DFT results

Task: estimate the r2SCAN+rVV10 result for AlPt2Nb in No. 123.
Answer: electronic density of states near the Fermi level (within about 0.2 eV) 0.609 states/eV per atom, mean magnitude of the group velocity on the Fermi surface 4.364 10⁵ m/s, directionally averaged bare plasma frequency 5.812 eV, free-carrier plasma energy in the ab plane 6.157 eV, ħω_p,c 5.052 eV and ρ × λ (directional average) 9.235 10⁻¹⁶ Ω m²

Q: What does PBEsol give for ScRh2Pt in P4/mmm?
A: The stiffness matrix element C13 is 170.5 GPa, the stiffness matrix element C33 is 316.8 GPa, the stiffness matrix element C44 is 148.0 GPa, the directionally averaged bare plasma frequency is 6.022 eV, the free-carrier plasma energy in the ab plane is 5.927 eV and the ħω_p,c is 6.207 eV.

Q: What does DD-r2SCANH give for SrCO3 in No. 160 ((11-20)-plane biaxial strain: -2.25%, cell clamped out of plane)?
A: The calculated smallest direct gap is 8.616 eV.

Q: What does r2SCAN give for Mg3Ba3AsP2H3 in No. 146?
A: The lowest zone-center optical phonon frequency (negative if imaginary) is 69.49 cm-1.

Q: What does PET-OMat-S (machine-learned potential) give for Sn2Ag4S2Te3Se in No. 1?
A: The mean atomic volume is 30.0 Å³/atom.

Q: What does SevenNet-l3i5 (machine-learned potential) give for ZrHfSi2As2 in No. 99 (remark: without LO-TO splitting)?
A: The highest Γ-point phonon frequency is 302 cm-1.

Task: estimate the v2-sregTM result for AlCuSTe in No. 9 (ε_biax = +2% in the (001) plane).
Answer: calculated band gap 1.54 eV

Task: estimate the PBEsol result for AuLaPbSeTe2 in No. 63.
Answer: formation energy from the elements -0.83 eV/atom

Task: estimate the PBEsol result for MoCrLa2O8 in No. 5 (uniaxial strain ∥ [001]: +1%).
Answer: highest spin moment of any atom 1.413 Bohr magnetons, energy difference ΔE with respect to the unstrained lattice 0.172 meV/atom and σ (uniaxial, tension positive) 0.327 GPa

Task: estimate the PET-OMAD-S (machine-learned potential) result for epsilon1-Cu3Ge in Pmmn (+2% biaxial strain in the (010) plane).
Answer: lowest zone-center optical phonon frequency (negative if imaginary) 83.56 cm-1

Task: estimate the PBEsol result for CaSr4 in R-3m.
Answer: lowest zone-center optical phonon frequency (negative if imaginary) 71.29 cm-1

Task: estimate the PBEsol result for SnNi8 in No. 139 (ε_biax = -3% in the (001) plane).
Answer: total magnetic moment per atom 0.24 μB per atom

Task: estimate the rVV10 result for Pt3SeS3Te2 in No. 156 (ε_biax = +2.4% in the (0001) plane) (remark: without LO-TO splitting).
Answer: highest Γ-point phonon frequency 270 cm-1

Task: estimate the GW (G0W0 from PBEsol) result for K6OTe2 in No. 164.
Answer: calculated band gap 2.69 eV

Q: What does MEAM (force field) give for PdV5 in No. 65 (P = 4.5 GPa) (remark: doubtful: it relaxed to a cell whose proportions differ from the given one's by over 8%)?
A: The mean atomic volume is 13.8 Å³/atom.

Q: What does MACE-MPA-0 (machine-learned potential) give for Pt3Nb in No. 194?
A: The mean atomic volume is 15.9 Å³/atom.
As measured, Pt3Nb (P21/m) has a volume of 15.35 Å³/atom (diffraction).

Task: estimate the PET-MAD-S 1.6 (machine-learned potential) result for TaGe in No. 141 (remark: doubtful: it relaxed to a cell whose proportions differ from the given one's by over 8%).
Answer: mean atomic volume 16.7 Å³/atom

Task: estimate the r2SCAN result for MgTi5 in P-6m2.
Answer: mean atomic volume 18.0 Å³/atom

Task: estimate the r2SCAN result for Ru2SrS4O2 in No. 5 (ε_biax = -1% in the (001) plane).
Answer: lattice parameter a 5.782 angstrom, unit cell dimension b 10.09 angstrom, length of lattice vector c 5.816 angstrom, crystallographic density Dx 4.421 g/cc, mean nearest-neighbour distance 2.155 angstrom and minimum first-shell distance around Sr 2.487 angstrom

Q: What does r2SCAN+rVV10 give for B2 MnNi?
A: The total magnetic moment per atom is 2.39 μB per atom.

Task: estimate the PBEsol result for Pt4MgY3Sb4 in No. 215.
Answer: electronic density of states near the Fermi level (within about 0.4 eV) 0.290 states/eV per atom, Voigt–Reuss–Hill shear modulus 47.04 GPa, Young's modulus (Voigt–Reuss–Hill average) 123.0 GPa, maximum phonon frequency at Γ (simulation cell) 225.9 cm-1, energy of mixing ΔE_mix (reference states: MgPtSb and YPtSb, both in space group F-43m) 24.80 meV/atom and isotropic Poisson ratio (VRH) 0.308

Q: What does MACE-MPA-0 (machine-learned potential) give for Pt8Mn in No. 139 (shear strain of +2.25% between the [100] and [001] directions) (remark: without LO-TO splitting)?
A: The highest Γ-point phonon frequency is 200 cm-1.

Task: estimate the HSE06+D3 result for Kr in P63/mmc.
Answer: calculated band gap 8.64 eV
Experimentally, Kr (solid) has a band gap of 11.6 eV (between occupied and unoccupied single-particle bands).

Task: estimate the PET-OMat-S (machine-learned potential) result for GaInPAs in No. 31.
Answer: formation energy from the elements -0.29 eV/atom